{"compound": "ordered Sn0.5Ge0.5O2", "space_group": "P2/c, no. 13", "system": "+2% equibiaxial strain in (001)", "method": "PBEsol", "remark": "doubtful", "hole effective mass (harmonic mean over directions) [m_e]": 3.151}
{"compound": "TaNbTiN3", "space_group": "Amm2", "method": "SevenNet-0 (machine-learned potential)", "formation enthalpy [eV per atom]": -1.19}
{"compound": "orthorhombic BTO", "method": "PBEsol", "cell volume per atom [Å^3/atom]": 12.7, "experiment": "volume 12.87 Å³/atom (diffraction)"}
{"compound": "Li6MgO4", "space_group": "P63mc", "method": "rigid-ion Morse (force field)", "lowest zone-centre optic mode frequency (negative when imaginary) [1/cm]": -95.30}
{"compound": "intermetallic MnFe6Pt", "space_group": "Cmmm, no. 65", "system": "at a pressure of 3 GPa", "method": "PBE", "unit-cell parameter a [angstrom]": 5.795, "b [angstrom]": 11.54, "lattice constant c [angstrom]": 2.871, "ρ [g/cc]": 10.12, "average nearest-neighbor distance [angstrom]": 2.462, "smallest first-neighbour distance of manganese [angstrom]": 2.486}
{"compound": "strontium tin sulfide SrSnS3", "space_group": "P63/mmc, no. 194", "method": "PBE", "cell volume per atom [Å^3/atom]": 25.5}
{"compound": "WO3", "space_group": "P4/nmm", "method": "PBE", "formation enthalpy [eV per atom]": -2.16, "experiment": "WO3 (P21/c): formation enthalpy -201.45 kcal/mol (298 K, yellow form)"}
{"compound": "delafossite copper scandium oxide", "space_group": "R-3m, no. 166", "method": "PBEsol", "ρ [g/cc]": 4.635, "average nearest-neighbor distance [angstrom]": 1.898, "unit-cell parameter a [angstrom]": 3.198, "lattice constant c [angstrom]": 17.05, "average nearest-neighbor distance at the 6-coordinate Sc site [angstrom]": 2.106, "experiment": "a = 3.22, c = 17.1 Å (3-layer polytype, powder)"}
{"compound": "CuIn5Se8", "space_group": "P-42m", "method": "PET-MAD-S 1.6 (machine-learned potential)", "formation enthalpy [eV per atom]": -0.66}
{"compound": "ordered Hf0.5Zr0.5Br4", "space_group": "P2, no. 3", "method": "PET-MAD-S 1.6+D3(BJ) (machine-learned potential)", "bulk modulus B [GPa]": 13}
{"compound": "calcium titanium tin oxide Ca2TiSnO6", "space_group": "P4/mmm, no. 123", "system": "in the unit cell of Sr2TiSnO6", "method": "PBEsol+U", "calculated bandgap [eV]": 2.01}
{"compound": "Sn3STe2", "space_group": "P3m1, no. 156", "system": "17% unlike-species pairs, P3m1 ordering", "method": "PBE", "cell volume per atom [Å^3/atom]": 30.0}
{"compound": "ordered Ga1.5Al0.5O3", "space_group": "R32, no. 155", "system": "50% unlike-species pairs, R32 ordering", "method": "HSE06@PBE", "calculated bandgap [eV]": 4.62, "experiment": "Ga1.5Al0.5O3 (alloy, monoclinic beta, C2/m): band gap 5.15 eV (film, XPS energy loss onset)"}
{"compound": "zirconium titanium vanadium carbide ZrTi2VC4", "space_group": "Pmmm, no. 47", "method": "vdW-DF-cx", "calculated bandgap [eV]": 0.00}
{"compound": "LAO", "space_group": "I4/mcm, no. 140", "system": "uniaxial strain ∥ [001]: -1.5%", "method": "PBE", "cell volume per atom [Å^3/atom]": 11.1, "experiment": "unstrained LaAlO3 (Pm-3m): volume 11.08 Å³/atom (diffraction)"}
{"compound": "potassium magnesium antimonide KMgSb", "space_group": "P4/nmm, no. 129", "system": "-3% equibiaxial strain in (001)", "method": "PBE", "remark": "without LO-TO splitting", "top zone-centre optical mode [1/cm]": 272}
{"compound": "germanium monoxide", "system": "2D form", "method": "PBEsol", "lowest zone-centre optic mode frequency (negative when imaginary) [1/cm]": 118.8}
{"compound": "K2Zn6O7", "space_group": "P42/mnm", "system": "-0.8% biaxial strain in the (001) plane", "method": "MACE-MPA-0 (machine-learned potential)", "strain energy E_s [meV per atom]": 0.694, "⟨σ_∥⟩ (tension positive) [GPa]": -1.015}
{"compound": "SnGe3Si8", "space_group": "P3m1", "system": "+1% uniaxial strain along [0001]", "method": "SevenNet-l3i5 (machine-learned potential)", "cell volume per atom [Å^3/atom]": 22.4}
{"compound": "Cd5ZnS5Se", "space_group": "P3m1", "system": "at 0.5 GPa", "method": "PBE", "volumetric strain [%]": -0.924}
{"compound": "moissanite-6H (silicon carbide)", "system": "initial symmetry P63mc", "method": "LAK", "remark": "doubtful: it includes the strain energy of another functional's geometry", "E − E(Cm) [meV per atom]": -715.2}
{"compound": "CoAgZn2", "space_group": "P4/mmm", "method": "PBE", "mean magnitude of the group velocity on the Fermi surface [10⁵ m/s]": 4.753}
{"compound": "HfSiCSn", "space_group": "P3m1, no. 156", "method": "r²SCAN+rVV10+SOC", "calculated bandgap [eV]": 0.00}
{"compound": "ordered In0.25Ga0.75N", "space_group": "P3m1, no. 156", "system": "-0.5% equibiaxial strain in (0001)", "method": "GW (G0W0 from PBE)", "calculated bandgap [eV]": 1.23, "experiment": "In0.25Ga0.75N (alloy, P63mc): band gap 2.55 eV (film, 105 nm, 295 K, optical transmission)"}